First-principles data

crystal, symmetry, system, method, remark, result, expt.
W2NCl8, P-1, "carbon substitutional on nitrogen, 1 of 4 replaced", HSE06, doubtful: it includes the strain energy of another functional's geometry, energy of substitution 2.11 eV, -
MgPdGa(100) slab, I4mm, film 6.5 angstroms in thickness, rMS-RPBEl, doubtful, electronic DOS in a window of about ±0.2 eV centered on the Fermi energy 0.361 states/eV per atom, -
Ti3NbCo4Cu2, Amm2, -, PET-OMat-S (machine-learned potential), -, θD from the mean sound velocity 372.9 K, -
In8P3As5, R3m, "neutral missing indium atom (site 5 of 8), 48-site supercell, all Δμ = 0 relative to the elemental phases", SevenNet-l3i5 (machine-learned potential), -, defect formation enthalpy ΔHf 2.41 eV, -
Ag2Sn(100) slab, I4/mmm, film 3.6 angstroms in thickness, PBEsol, -, work function 4.26 eV, -
Y2Rh3Si(10-10) slab, P63/mmc, film 4.7 angstroms in thickness, r2SCAN+SOC, doubtful: it includes the strain energy of another functional's geometry, specific surface energy 1.72 J m⁻², -
Sr2Ag3GaAl4, P-4m2, -, PBEsol, -, bulk modulus 66 GPa, -
Ta5Mo4Pt(110) slab, P4/mmm, film 6.8 angstroms in thickness, vdW-DF3-opt2, -, work function 4.90 eV, -
Zr2TaMoC4, P1, "niobium substitutional on tantalum, 1 of 4 replaced", r2SCAN, "doubtful: the cells may differ in a second way, such as a distortion that only some of them made, so their differences needn't come from the stated change", energy of substitution 0.10 eV, -
Y2Pt2Bi, P4/mbm, "neutral yttrium-on-platinum antisite defect, cell size N_atoms = 30", r2SCAN, doubtful, electronic DOS in a window of about ±0.4 eV centered on the Fermi energy 0.439 states/eV per atom, -
A15 molybdenum, -, -, PET-MAD-S 1.6 (machine-learned potential), -, volume per atom 15.8 Å³/atom, Mo (Im-3m): volume = 15.57 Å³/atom (diffraction)
Hg2Zn5Te7, R3m, "neutral native tellurium interstitial, cell size N_atoms = 42", HSE06, -, computed largest spacing between adjacent energy levels near the Fermi level 0.560 eV; computed energy of the lowest unoccupied state relative to the highest occupied state 0.560 eV, -
Nb2Pt9Al, P4/mmm, "zinc substitutional on platinum (site 3 of 4), 1 of 18 replaced", HSE06, -, energy of substitution 1.28 eV, -
Hf2Zn, I4/mmm, "tantalum substitutional on hafnium, 1 of 18 replaced", AM05, doubtful: it includes the strain energy of another functional's geometry, energy of substitution 0.64 eV, -
Heusler ScCu2Ga(110) slab, -, film 4.3 angstroms in thickness, HSE06, -, work function 3.70 eV, -
Zr2WVC4, -, "(11-20)-oriented slab, slab thickness of about 8 Å", PBEsol, -, work function 3.67 eV, -